Simulation summary

PBE+D3(BJ) gives MoVS4 (P-6m2) a unit-cell parameter a of 3.143 Å, a c lattice constant of 11.81 Å, a ρ of 4.520 g/cm3, a mean nearest-neighbour (NN) spacing of 2.369 Å, a shortest center-to-vertex distance in the V coordination polyhedron of 2.342 Å and a d_max from V to its first coordination shell of 2.342 Å.

PBE+U predicts that NaSrNiO3 (Cmce, No. 64) has a largest atomic spin magnetic moment of 1.980 μ_B.

GGA-PBE gives magnesium silicon nitride (R3m, No. 160) an average volume per atom of 11.1 Å^3/atom.

GGA-PBEsol predicts that YBCO (YBa2Cu3O7) (-1% uniaxial strain along [100]) has an energy difference ΔE with respect to the unstrained lattice of 0.662 meV per atom and a uniaxial normal stress (compression negative) of -1.328 GPa.

GGA-PBE predicts that CuH2AsO4 (Pna21, No. 33) (-1.5% uniaxial strain along [010]) (remark: doubtful: the gap is so narrow that the bands may be inverted) has a hole effective mass m_h* harmonically averaged over directions of 4.441 m_e.

PET-OMAD-S (machine-learned potential) gives NaAlTe2 (I4/mcm) (-1.5% biaxial strain in the (001) plane) an average volume per atom of 27.3 Å^3/atom.

GGA-PBEsol gives LuIn3 (Pm-3m, No. 221) an average volume per atom of 23.2 Å^3/atom. In experiments on it, the volume is 23.59 Å³/atom (diffraction).

GGA-PBEsol gives wurtzite aluminum nitride (remark: without LO-TO splitting) a top zone-centre optical mode of 718 cm⁻¹. Experiment gives AlN (F-43m) a highest zone-centre phonon of 646 cm⁻¹ (film, infrared spectroscopic ellipsometry).

DFT-LDA predicts that CuGe2SnO5 (P3m1, No. 156) has an E_f of -1.06 eV atom⁻¹.

WC gives Ni7Pd (Fm-3m) a density of states N(E) averaged over approximately E_F ± 0.2 eV of 1.677 states/eV per atom, a spin polarisation near the Fermi level of -80.06 % and a largest atomic spin magnetic moment of 0.740 μ_B.

revPBE predicts that ZrMoC2 (P4/mmm, No. 123) has a density of states N(E) averaged over approximately E_F ± 0.2 eV of 0.440 states/eV per atom and a Fermi-surface average of v_F of 6.076 10⁵ m/s.

PBEsol+SOC predicts that ordered Sn0.5Ge0.5 (I-4m2, No. 119) (at 2 GPa) has a density of states N(E) averaged over approximately E_F ± 0.2 eV of 0.412 states/eV per atom and a Fermi-surface average of v_F of 12.79 10⁵ m/s.

PET-MAD-S 1.6 (machine-learned potential) gives ScVSiGe (Pmc21, No. 26) (-0.8% biaxial strain in the (100) plane) an energy difference ΔE with respect to the unstrained lattice of 1.448 meV per atom and an average of the two in-plane principal stresses (tension taken as positive) of -1.831 GPa.

DFT-LDA gives NbTi3Si2Ge2 (Pmmm, No. 47) (-2% uniaxial strain along [001]) an average volume per atom of 14.9 Å^3/atom.

GGA-PBEsol gives NiV2 (Fm-3m) an average volume per atom of 14.0 Å^3/atom.

r²SCAN gives cubic perovskite calcium stannate (Pm-3m, No. 221) an average volume per atom of 13.0 Å^3/atom. As measured, it has a volume of 10.97 Å³/atom (diffraction).